DFT results

PBE+U run on Mn3PbSO8 (Fdd2) finished: V/N = 13.4 A^3/atom
MACE-MPA-0 (machine-learned potential) run on Ba2RuNbO6 (P4/mmm) finished: V/N = 14.0 A^3/atom
PBE run on SrCaTi2O6 (I-42m) finished: V/N = 11.9 A^3/atom
CHGNet 0.3.0 (machine-learned potential) run on GeSi15 (Amm2) finished: V/N = 20.6 A^3/atom
LDA run on Sn2GeSi2 (R3m), (0001) biaxial strain, ε = -1% finished: V/N = 24.7 A^3/atom
LDA run on Zn5HgS6 (P3m1) finished: V/N = 19.6 A^3/atom
PBE+U run on Li2ZnVF7 (Imma) finished: V/N = 12.5 A^3/atom
PBE run on rock salt lithium iodide, external pressure of 2 GPa finished: V/N = 25.1 A^3/atom [measured: LiI (Fm-3m) at ambient pressure: volume 27.00 Å³/atom (diffraction)]
r²SCAN run on TiWAl6 (C2/m), uniaxially strained by -1.5% along [010] finished: V/N = 15.0 A^3/atom
EAM (force field) run on TaWAl6 (P4/mmm) finished: V/N = 16.6 A^3/atom
rev-vdW-DF2 run on wurtzite mercury(II) sulfide finished: V/N = 26.4 A^3/atom [measured: HgS (F-43m): volume 25.05 Å³/atom (diffraction)]
PET-OMAD-S (machine-learned potential) run on Pt6SbP (I4mm) finished: V/N = 15.8 A^3/atom
PET-OMAD-S (machine-learned potential) run on rutile ruthenium oxide, (001) biaxial strain, ε = +2% finished: V/N = 10.6 A^3/atom [measured: unstrained RuO2 (P42/mnm): volume 10.45 Å³/atom (diffraction)]
WC run on HgZn4S3Se2 (Cm), (0001) biaxial strain, ε = +2% finished: V/N = 22.5 A^3/atom
r²SCAN+D3(BJ) run on CdSn2ZnO4 (P4mm), external pressure of 2 GPa finished: V/N = 14.4 A^3/atom
PBE run on AuCuSnBi (P2/m), -0.8% uniaxial strain along [010] finished: V/N = 22.9 A^3/atom